Calculated properties

Cs2CdCl2Br2 (space group I4/mmm) by DFT (r2SCAN) (remark: doubtful) → hole mass (harmonic mean over directions) 3.005 m_e
Al4Ir5Ge (space group P4/mmm, #123), -1% [110] uniaxial strain by v2-sregTM → density of states within about 0.2 eV of the Fermi level 0.301 states/eV per atom
Hf2V3Ag (space group R-3m) by DFT (PBEsol) → lowest optical phonon at the zone centre (negative if imaginary) 97.85 cm⁻¹
Ga2PSb (space group P3m1, #156), -1% [1-100] uniaxial strain by DFT (r2SCAN) → volume 24.3 Å³/atom
Ag2SrBaSbAs (space group C2/m, #12) by PET-MAD-S 1.6+D3(BJ) (machine-learned potential) → bulk modulus 49 GPa
3R beta-CuCNS (space group R3m, #160) by B1WC → computed band gap 3.43 eV; vs lab value: band gap 3.6 eV (beta, hexagonal (rhombohedral), powder, UV-visible absorption)
3R-MoS2 (space group R3m) by HSE06+D3 → computed smallest direct gap 2.290 eV
TaRhNi4 (space group F-43m), +0.75% biaxial strain in the (001) plane by r²SCAN+rVV10 → computed band gap 0.00 eV
wurtzite ZnS (space group P6_3mc, #186), -1% equibiaxial strain in (10-10) by DFT (r2SCAN) → lattice constant c 6.182 Å, density 4.183 g/cm³, mean distance to the nearest neighbour 2.324 Å, shortest distance from Zn to its first shell of neighbours 2.324 Å, longest distance from Zn to its first shell of neighbours 2.328 Å, strain normal to the (10-10) plane 0.832 %; vs lab value: unstrained ZnS (wurtzite 2H, P63mc): density 4.09 g/cm³ (X-ray density); unstrained ZnS (wurtzite, P63mc): a = 3.814, c = 6.258 Å (metastable phase, stable above 1020 C)
post-aragonite SrCO3 by DD-r²SCANH → computed band gap 8.50 eV
L10 PtCo (space group P4/mmm, #123) by EAM (force field) → volume 12.9 Å³/atom; vs lab value: volume 13.34 Å³/atom (diffraction)
BiIn2Te (space group R-3m, #166) by optB86b-vdW → density of states within about 0.2 eV of the Fermi level 0.411 states/eV per atom, mean Fermi velocity 9.204 10⁵ m/s
ScCaSeS (space group R3m, #160) by HSE12s → computed band gap 0.00 eV
InBr2I (space group C2/m, #12) by rev-vdW-DF2 → lowest optical phonon at the zone centre (negative if imaginary) 22.39 cm⁻¹
LaBiO2Se (space group P21/m), +3% uniaxial strain along [001] by DFT (PBEsol) → energy relative to the unstrained cell 5.955 meV/atom, uniaxial stress, positive in tension 3.045 GPa
BiIr2Ti2Sb (space group P-4m2, #115) by DFT (PBEsol) (remark: doubtful) → mean electronic relative permittivity 19.75, long-wavelength refractive index (mean over directions) 4.444
Ga3CuP2S2 (space group P-4m2, #115) by DFT (PBEsol) → elastic Debye temperature 395.2 K
SrH4O2BrCl (space group Cm, #8) by DFT (r2SCAN) (remark: doubtful) → hole mass (harmonic mean over directions) 1.955 m_e
In2PdLaSi (space group Imm2, #44) by optB88-vdW → volume 22.9 Å³/atom
Pb2Mg2Sr (space group I4/mmm, #139) by HISS → bulk modulus 32 GPa
PbGe4C (space group P3m1, #156), in the unit cell of SnGe4C by DFT (PBEsol) → density of states within about 0.2 eV of the Fermi level 0.246 states/eV per atom
TiZrHfSe6 (space group P3m1, #156), in the unit cell of HfZrTiS6 by DFT (PBEsol) → density of states within about 0.2 eV of the Fermi level 0.230 states/eV per atom
zircon-type VLuO4, +1.2% [001] uniaxial strain by DFT (r2SCAN) (remark: without LO-TO splitting) → top optical phonon 919 cm-1; vs lab value: unstrained VLuO4 (I41/amd): highest zone-centre phonon 899 cm⁻¹ (Raman)
Heusler GaMnCo2 (space group Fm-3m, #225), +1% equibiaxial strain in (111) by DFT (PBEsol) → volume 11.3 Å³/atom